DFT results

GGA-PBEsol predicts that NbMoSi2C4 (space group No. 156) has a lattice parameter along the a axis of 3.161 Å, a c lattice constant of 21.82 Å, a ρ_calc of 5.155 g/cm³ and an average nearest-neighbor distance of 1.938 Å.
r²SCAN gives Zr4TaN4 (space group No. 87) (+1% (001) biaxial strain) a lattice parameter along the a axis of 7.161 Å, a c lattice constant of 4.618 Å, a ρ_calc of 8.441 g/cm³, an average nearest-neighbor distance of 2.237 Å, a shortest Ta–neighbor distance in the first coordination shell of 2.228 Å and a longest center-to-vertex distance in the Ta coordination polyhedron of 2.228 Å.
r2SCAN+D3(BJ) predicts that C6H12AgN2O8 (space group P-1) (at 4 GPa) has a lattice parameter along the a axis of 4.463 Å, a lattice parameter b of 6.079 Å, a c lattice constant of 8.923 Å, a ρ_calc of 2.542 g/cm³, an average nearest-neighbor distance of 1.157 Å and a shortest H–neighbor distance in the first coordination shell of 0.978 Å.
r2SCAN+D3(BJ) predicts that C14H10N4O4 (space group No. 2) (-0.8% [100] uniaxial strain) has a lattice parameter along the a axis of 3.597 Å, a lattice parameter b of 7.531 Å, a c lattice constant of 12.29 Å, a ρ_calc of 1.536 g/cm³, an average nearest-neighbor distance of 1.139 Å and a shortest C–neighbor distance in the first coordination shell of 1.080 Å. Experiment gives C14H10N4O4 (P-1) a = 3.684, b = 7.582, c = 12.451 Å (single crystal, 298 K, single-crystal X-ray diffraction, on the paper's own axes).
rVV10 predicts that C8H10N2O6 (space group No. 1) has a lattice parameter along the a axis of 4.856 Å, a lattice parameter b of 5.289 Å, a c lattice constant of 9.541 Å, a ρ_calc of 1.624 g/cm³ and an average nearest-neighbor distance of 1.111 Å. Experimentally, C8H10N2O6 (P1) has a = 4.918, b = 5.49, c = 9.532 Å (293 K, X-ray diffraction, on the paper's own axes).
r²SCAN gives BaLaPd2P2 (space group No. 164) (-1.2% (0001) biaxial strain) a lattice parameter along the a axis of 4.192 Å, a c lattice constant of 8.827 Å, a ρ_calc of 6.811 g/cm³, an average nearest-neighbor distance of 2.699 Å, a shortest Ba–neighbor distance in the first coordination shell of 3.364 Å and a longest center-to-vertex distance in the Ba coordination polyhedron of 3.415 Å.
r2SCAN+D3(BJ) gives W3MoS8 (space group No. 44) (under 4 GPa) a lattice parameter along the a axis of 3.139 Å, a lattice parameter b of 23.71 Å, a c lattice constant of 5.437 Å, a ρ_calc of 7.422 g/cm³, an average nearest-neighbor distance of 2.391 Å and a shortest W–neighbor distance in the first coordination shell of 2.386 Å.
HSE06+D3 gives BTe3O3F15 (space group No. 176) (-3% (0001) biaxial strain) a lattice parameter along the a axis of 8.891 Å, a c lattice constant of 9.085 Å, a ρ_calc of 3.879 g/cm³, an average nearest-neighbor distance of 1.744 Å, a shortest Te–neighbor distance in the first coordination shell of 1.826 Å and a longest center-to-vertex distance in the Te coordination polyhedron of 1.871 Å. Measurements on unstrained BTe3O3F15 (P63/m) find a = 9.218, c = 9.207 Å (diffraction).
r²SCAN predicts that Rh8Ni (space group No. 139) (under 4 GPa) has a lattice parameter along the a axis of 7.973 Å, a c lattice constant of 3.758 Å, a ρ_calc of 12.26 g/cm³, an average nearest-neighbor distance of 2.647 Å and a mean Ni-site bond distance (CN = 12) of 2.650 Å.
r²SCAN gives BaAu2AlSn (space group No. 129) (under 0.5 GPa) a lattice parameter along the a axis of 4.781 Å, a c lattice constant of 10.65 Å, a ρ_calc of 9.237 g/cm³, an average nearest-neighbor distance of 2.836 Å, a shortest Au–neighbor distance in the first coordination shell of 2.550 Å and a longest center-to-vertex distance in the Au coordination polyhedron of 2.929 Å.
r²SCAN gives Sc2RuNi (space group No. 123) a lattice parameter along the a axis of 3.199 Å, a c lattice constant of 6.231 Å, a ρ_calc of 6.502 g/cm³ and an average nearest-neighbor distance of 2.745 Å.
HSE gives Cs2CdGeTe4 (space group No. 121) a lattice parameter along the a axis of 9.248 Å, a c lattice constant of 7.476 Å, a ρ_calc of 4.993 g/cm³ and an average nearest-neighbor distance of 2.927 Å.